Simulation summary

1. C₁₀H₁₂N₂O₈Te₂ (space group P1̄): r2SCAN+D3(BJ) cell volume per atom 10.7 Å³/atom
2. rock-salt YN (space group Fm3̄m), -0.75% axial strain in the [001] direction: HSE06 hybrid DFT cell volume per atom 14.5 Å³/atom [observed: unstrained YN (Fm-3m): volume = 14.65 Å³/atom (diffraction)]
3. GaIn₃P₃Sb (space group Cm): PET-OMAD-S (machine-learned potential) cell volume per atom 26.0 Å³/atom
4. Mn₄Ca₄P₄CN₃ (space group I4mm): SevenNet-l3i5 (machine-learned potential) cell volume per atom 14.2 Å³/atom
5. In₄Y₂O₉ (space group Cm), biaxial ε_∥ = +2%, (001) plane: DFT (PBEsol) cell volume per atom 13.0 Å³/atom
6. TaPdF₆ (space group Fm3̄m), pressurized to 6 GPa: r2SCAN meta-GGA cell volume per atom 17.7 Å³/atom
7. CdBeTiSe4 (space group I-4): PET-MAD-S 1.6 (machine-learned potential) cell volume per atom 25.4 Å³/atom
8. SnGe₃STeSe₂ (space group Amm2): DFT (PBEsol) cell volume per atom 23.4 Å³/atom
9. Ru₅AgCo₄ (space group P4/mmm), +1% axial strain in the [100] direction: DFT (PBEsol) cell volume per atom 12.5 Å³/atom
10. InAlPt₄Hf₄Sb₂ (space group I4̄): PET-OMat-S (machine-learned potential) cell volume per atom 21.2 Å³/atom
11. Lu2Br5 (space group P21/m), +1.5% uniaxial strain along [010]: rVV10 cell volume per atom 28.7 Å³/atom
12. C₁₂H₁₆HgN₂S₈ (space group C2/m): PET-OMAD-S+D3(BJ) (machine-learned potential) cell volume per atom 12.8 Å³/atom
13. Cs2CrClBr5 (space group I4mm), -2.4% biaxial strain in the (001) plane: DFT (PBEsol) cell volume per atom 30.9 Å³/atom
14. ordered InTe₀.₅Se₀.₅ (space group P6̄m2), P6̄m2 atomic arrangement with 33% mixed pairs: rev-vdW-DF2 cell volume per atom 32.9 Å³/atom
15. HfOSe (space group P4/nmm), -0.75% biaxial strain in the (110) plane: HSE06 hybrid DFT cell volume per atom 14.3 Å³/atom
16. Bi₂OS₂ (space group P4/nmm), biaxial ε_∥ = -2.25%, (001) plane: r2SCAN+D3(BJ) cell volume per atom 21.1 Å³/atom
17. In₄Au₂Sb (space group I4mm): DFT (PBEsol) cell volume per atom 22.6 Å³/atom
18. α-InCuSe₂: DFT (PBEsol) cell volume per atom 24.1 Å³/atom [observed: volume = 24.26 Å³/atom (diffraction)]
19. Cu2ZnGeTe4 (space group I-4), +0.5% uniaxial strain along [001]: PET-OMAD-S (machine-learned potential) cell volume per atom 26.8 Å³/atom
20. cubic TiSnO₃ (space group Pm3̄m), Pmmm initial structure: DFT (PBEsol) cell volume per atom 11.9 Å³/atom
21. BAl2Sb2As (space group P3m1): DFT (PBEsol) cell volume per atom 23.9 Å³/atom
22. MnZrGe (space group P6̄2m), spin-parallel state: r2SCAN meta-GGA cell volume per atom 17.1 Å³/atom
23. Ni₂PdB (space group Cmcm): GAM cell volume per atom 10.3 Å³/atom
24. TlY₃ (space group Pm3̄m), biaxial ε_∥ = -0.75%, (111) plane: HSE06 hybrid DFT cell volume per atom 28.8 Å³/atom